{"formula": "P1 Sn2 Ti3 Zr3", "sg": "P-62m, no. 189", "xc": "r2SCAN+SOC", "DOS near EF (about ±0.2 eV) [states/eV per atom]": 0.356}
{"formula": "RbClF2", "sg": "C2/m", "xc": "HSE06", "calculated lowest direct bandgap [eV]": 5.636}
{"formula": "Ag1 Cu1 Si1 Te4 Zn1", "sg": "I-4, no. 82", "xc": "PET-OMat-S (machine-learned potential)", "c44 [GPa]": 26.76, "Poisson's ratio from the Hill-averaged bulk and shear moduli": 0.314, "longitudinal wave speed cL in a polycrystal [km/s]": 3.606, "polycrystalline transverse sound velocity [km/s]": 1.879, "ΘD (elastic) [K]": 203.7}
{"formula": "Au2 Mn1", "sg": "I4/mmm, no. 139", "xc": "HSE06", "V/N [A^3/atom]": 17}
{"formula": "Mg1 N2 Sn1", "sg": "I41/amd, no. 141", "xc": "r2SCAN", "theoretical density [g/cm3]": 6.365, "avg. NN distance rNN [Å]": 2.176, "lattice parameter along the a axis [Å]": 4.459, "unit-cell parameter c [Å]": 8.975, "average of the 6 shortest interatomic distances from the Sn site [Å]": 2.207}
{"formula": "LaAuOS", "sg": "Cmme", "xc": "LDA", "formation enthalpy [eV per atom]": -2.2}
{"formula": "Mo1 Pt8", "sg": "I4/mmm, no. 139", "xc": "r2SCAN", "V/N [A^3/atom]": 15}
{"formula": "Se", "sg": "C2/m, no. 12", "xc": "rVV10", "V/N [A^3/atom]": 29, "expt.": "Se (P21/c): volume = 28.47 Å³/atom (173 K, diffraction)"}
{"formula": "V2GaC", "sg": "R-3m", "xc": "r2SCAN", "V/N [A^3/atom]": 12}
{"formula": "Fe4 Pt5", "sg": "I4/mmm, no. 139", "xc": "PBEsol", "formation enthalpy [eV per atom]": -0.1}
{"formula": "Mo2 Se3 Te1", "sg": "P-6m2, no. 187", "xc": "evGW@r2SCAN", "calculated lowest direct bandgap [eV]": 1.150, "expt.": "Mo2 Se3 Te1 (alloy, P63/mmc): optical gap = 1.42 eV (1 layer, photoluminescence peak)"}
{"formula": "Cd1 Mg2 P2", "sg": "P3m1, no. 156", "xc": "LDA", "calculated lowest direct bandgap [eV]": 0.822}
{"formula": "Ta5 V3", "sg": "P4/mmm, no. 123", "xc": "r2SCAN+rVV10+SOC", "V/N [A^3/atom]": 16}
{"formula": "GaAlB2N4", "sg": "R3m", "xc": "r2SCAN", "calculated band gap [eV]": 3.2}
{"formula": "LuScO2", "sg": "R-3m", "xc": "r2SCAN", "c44 [GPa]": 57.06, "Poisson's ratio from the Hill-averaged bulk and shear moduli": 0.297, "longitudinal wave speed cL in a polycrystal [km/s]": 5.678, "polycrystalline transverse sound velocity [km/s]": 3.049, "ΘD (elastic) [K]": 403.4}
{"formula": "Cu4 Pt1 Zn2", "sg": "I4/mmm, no. 139", "xc": "r2SCAN", "DOS near EF (about ±0.2 eV) [states/eV per atom]": 0.192}
{"formula": "Al2 Mg1 O6 Sn1", "sg": "R3, no. 146", "case": "(0001) in-plane biaxial strain of +1.5%", "xc": "rigid-ion Morse (force field)", "V/N [A^3/atom]": 10}
{"formula": "Be1 O1", "sg": "Pm-3n, no. 223", "case": "under an applied pressure of 10 GPa", "xc": "M11-L", "calculated band gap [eV]": 5.3, "expt.": "Be1 O1 (P63mc) at ambient pressure: band gap = 10.6 eV"}
{"formula": "F", "sg": "R-3m, no. 166", "xc": "r2SCAN+D3(BJ)", "remark": "doubtful", "V/N [A^3/atom]": 14}
{"formula": "Mg1 O3 Zn2", "sg": "I-4m2, no. 119", "case": "(110) in-plane biaxial strain of -0.75%", "xc": "PBEsol", "remark": "without LO-TO splitting", "highest-frequency Γ mode without LO–TO splitting [cm^-1]": 579}
{"formula": "Ni3RhSi8", "sg": "Pm-3m", "xc": "LDA", "remark": "doubtful: it includes the strain energy of another functional's geometry", "formation enthalpy [eV per atom]": -0.5}
{"formula": "Ga2 Ge1 Zr1", "sg": "P4/mmm, no. 123", "xc": "HSE06", "remark": "without LO-TO splitting", "highest-frequency Γ mode without LO–TO splitting [cm^-1]": 219}
{"formula": "Cd1 Mg1 Se1 Te1", "sg": "R3m, no. 160", "case": "under an applied pressure of 2 GPa", "xc": "WC", "calculated band gap [eV]": 1.0}
{"formula": "Al1 Bi1 La1 O6 Ti1", "sg": "R3, no. 146", "xc": "PBEsol+DMFT", "calculated band gap [eV]": 0.8}